Computed values

According to r2SCAN, cubic Nb3Sb4Te3 in Im-3m has a mean atomic volume of 24 Å³/atom.
According to r2SCAN, the (1 1 -2) face of monoclinic Co2F6Sr in Cm has a γ_surf of 0.6 J m⁻².
At the r2SCAN level, Zn11VO12 in R3 shows a mean atomic volume of 12 Å³/atom.
According to r2SCAN, tetragonal CdCu2O4 in I41/amd has a density of 5.88 g/cm3, a formation energy with respect to competing phases of 76 meV/atom and a cohesion energy of 3.68 eV/atom.
According to r2SCAN, monoclinic O11Pb2U3 in Cm has an ε_elec from r2SCAN of 5.30.
According to r2SCANh, triclinic Bi5O36PbPtSc5Sr12 in P1 has an enthalpy of formation of -2.5 eV/atom.
According to r2SCAN, tetragonal Br2Cl4Li2Ti in P42/mnm has a mean atomic volume of 23 Å³/atom.
According to r2SCAN, monoclinic Ag3O6TaZn2 in C2/m has a mean atomic volume of 13 Å³/atom.
At the r2SCAN+U level, Al3VO6 in R-3 shows a maximum local magnetic moment of 1.52 μB, a magnetization of 0.00 T and an E(lowest non-FM order) − E(FM) of -2 meV per magnetic atom.
At the HSE06 level, rhombohedral NiO12W3Zr in R-3 shows a calculated smallest valence-to-conduction band separation at the same k-point of 5.03 eV, a density of 4.64 g/cm3 and a formation energy with respect to competing phases of -1 meV/atom.
At the HSE06 level, monoclinic AgCaKO4Sn in P21/c shows a calculated band gap of 2.9 eV.
According to r2SCAN+rVV10, hexagonal B2Mg has a modulus of rigidity (G) of 129 GPa and an E-modulus of 302 GPa. Measurements on it find a shear modulus of 115.6 GPa (polycrystal, 295 K, resonant ultrasound spectroscopy) and a Young's modulus of 385 GPa (single crystal, 60 mN load, inclusion grains in sintered sample, nanoindentation).
At the r2SCAN level, the (1 1 0) face of triclinic Ge6La5Th3 in P1 shows a γ_surf of 1.1 J m⁻².
According to r2SCAN+rVV10, monoclinic GaSb5 in Cm (non-spin-polarized) has an enthalpy of formation of 0.0 eV/atom.
At the r2SCAN level, the (1 1 0) face of cubic MnN in F-43m shows a work function of 4.5 eV.
According to r2SCAN+rVV10, rhombohedral ordered CsIn0.5Ga0.5F3 in R-3m has a calculated band gap of 3.9 eV.
According to r2SCAN+rVV10, 1T-CoSe2 has a density of 6.77 g/cm3, a formation energy with respect to competing phases of 55 meV/atom, a cohesion energy of 3.77 eV/atom and an electronic density of states at the Fermi level N(EF) of 0.55 per eV per atom. When CoSe2 (Pa-3) is measured, the density is 7.1618 g/cm³ (300 K).
According to r2SCAN, the (1 1 6) face of tetragonal Au3Mg in I4/mmm has a γ_surf of 1.0 J m⁻².
At the r2SCAN+rVV10 level, tetragonal In2Sn7Te10 in P4/mmm shows a mean atomic volume of 32 Å³/atom.
At the r2SCAN level, monoclinic C5Nb3Sc3 in Cm shows a net magnetic moment μ of 0.0 μB/atom.
According to r2SCAN, the (0001) surface of Li2TiN2 in P-3m1 has an ionisation energy I at the semilocal level of 2.08 eV and an electron affinity (semilocal DFT) of 0.90 eV.
According to r2SCAN+rVV10, trigonal Al3As3MgTe in P3m1 has a density of 4.02 g/cm3, a formation energy with respect to competing phases of 97 meV/atom and a cohesion energy of 3.71 eV/atom.
At the r2SCAN+rVV10 level, neutral Va(Zn) in trigonal Be3Te4Zn in P3m1 (Zn-rich) shows a formation energy of 1.4 eV.
According to r2SCAN+U, BaLa2O4 in R-3m has a calculated smallest valence-to-conduction band separation at the same k-point of 3.63 eV.